According to LAK, GaAlN2 (space group R-3m, rhombohedral) (remark: doubtful) has a harmonic average of the effective mass of holes over crystal directions of 0.911 m_0.
At the AM05+SOC level, WC-type tantalum nitride (+0.75% uniaxial strain along [1-100]) shows a calculated band gap of 0.0 eV. In experiments on unstrained TaN (ε, hexagonal, P-62m), the band gap is 0 eV (a metal, no gap).
At the r2SCAN level, MoW2N3 (space group P-6m2, hexagonal) shows a minimum optical phonon frequency ω_min at the Γ point (imaginary modes negative) of 84.29 cm-1.
According to PET-OMAD-S (machine-learned potential), B2 RhBe has a speed of sound (longitudinal, polycrystalline) of 6.248 km s⁻¹, a polycrystalline transverse sound velocity of 3.431 km s⁻¹ and an elastic Debye temperature θD of 521.5 K.
According to PBEsol+D3, beta-H2CdO2 (+1% biaxial strain in the (0001) plane) has a total energy per atom referenced to zero strain of 0.917 meV atom⁻¹ and a mean in-plane stress σ∥ (positive = tensile) of 1.536 GPa.
At the PBEsol level, D022 hafnium trialuminide (space group I4/mmm, tetragonal) shows a bulk resistivity at room temperature of 10 uOhm cm.
According to PBE, rock-salt calcium selenide (space group Fm-3m, cubic) (+2% biaxial strain in the (001) plane) has a calculated minimum vertical band gap of 2.993 eV. Measurements on unstrained CaSe (NaCl structure, Fm-3m) find a smallest direct gap of 4.9 eV (2 K, at X).
At the PBEsol level, AlB2-type tantalum diboride shows a DOS within ~0.2 eV of EF of 0.336 states/eV per atom, a mean magnitude of the group velocity on the Fermi surface of 8.795 10⁵ m/s, a polarization-averaged intraband plasma energy of 9.196 eV, a Drude ħω_p (ab-plane component) of 9.089 eV, an intraband plasma energy for polarisation parallel to the c axis of 9.407 eV and a direction-averaged ρλ of 5.731 10⁻¹⁶ Ω m².
According to PET-OMAD-S (machine-learned potential), Li4BrCl3 (space group Pm-3m, cubic) has a B0 of 34 GPa.
At the PET-OMat-S (machine-learned potential) level, ZnGeN2 (space group R-3m) shows a single-crystal elastic constant C44 of 23.35 GPa, a ν (Hill average) of 0.341, a speed of sound (longitudinal, polycrystalline) of 6.378 km s⁻¹, a polycrystalline transverse sound velocity of 3.132 km s⁻¹ and an elastic Debye temperature θD of 488.4 K.
According to GW (G0W0 from PBE), BiBaLi (space group P63/mmc, hexagonal) has a calculated band gap of 0.9 eV.
According to PET-OMat-S+D3(BJ) (machine-learned potential), CdCl2-type cadmium bromide (+2.4% biaxial strain in the (0001) plane, other dimensions held) has a total energy per atom referenced to zero strain of 6.106 meV atom⁻¹ and a mean in-plane stress σ∥ (positive = tensile) of 1.337 GPa.
At the LDA level, AlB2-type LuB2 (space group P6/mmm) shows an atomic volume of 11 Å³ per atom. Experimentally, it has a volume of 11.26 Å³/atom (diffraction).
According to LDA, chalcopyrite-type zinc germanium phosphide has an atomic volume of 19 Å³ per atom. When ZnGeP2 (I-42d) is measured, the volume is 20.05 Å³/atom (diffraction).
According to PBEsol, rock-salt magnesium oxide (-1.5% biaxial strain in the (001) plane) has a speed of sound (longitudinal, polycrystalline) of 9.757 km s⁻¹, a polycrystalline transverse sound velocity of 6.026 km s⁻¹ and an elastic Debye temperature θD of 945.1 K. As measured, unstrained MgO (Fm-3m) has a longitudinal speed of sound of 9.5 km/s (298 K), a transverse speed of sound of 5.9974 km/s and a Debye temperature of 945 K (300 K, from elastic constants).
According to PET-OMAD-S (machine-learned potential), KTO (space group Pm-3m, cubic) (-1.2% biaxial strain in the (001) plane) has an atomic volume of 12 Å³ per atom. When unstrained KTaO3 (Pm-3m) is measured, the volume is 12.69 Å³/atom (298 K, diffraction).
At the optB86b-vdW level, rock-salt ScS (space group Fm-3m) (+2.4% uniaxial strain along [001]) shows a basal-plane ρλ of 8.363 10⁻¹⁶ Ω m² and a product of resistivity and electron mean free path along the c direction of 8.837 10⁻¹⁶ Ω m².
According to WC, Rh (space group Fm-3m) has a calculated band gap of 0.0 eV. When Rh (Fm-3m) is measured, the band gap is 0 eV (a metal, no gap).
According to PBEsol, NiAs-type MgSe (space group P63/mmc) has a B0 of 65 GPa. As measured, MgSe (Fm-3m) has a bulk modulus of 62.8 GPa (powder, energy-dispersive X-ray diffraction under pressure).
According to PBEsol, Al4As3Sb (space group I-42m) has an average electron effective mass of 0.18 m_0.
According to LDA, fluorite CdF2 (space group Fm-3m) has a calculated minimum vertical band gap of 3.428 eV. When CdF2 (Fm-3m) is measured, the smallest direct gap is 8.4 eV.
At the LDA level, PdAgMg2Sb2 (space group P-4m2, tetragonal) shows a mixing energy relative to MgPdSb and MgAgSb in the F-43m structure of -15.53 meV atom⁻¹.
At the PBEsol level, LaIn3 (space group Pm-3m) shows an electron mean free path at room temperature of 8.394 nm.
At the r2SCAN level, half-Heusler PtMgSb shows an atomic volume of 21 Å³ per atom.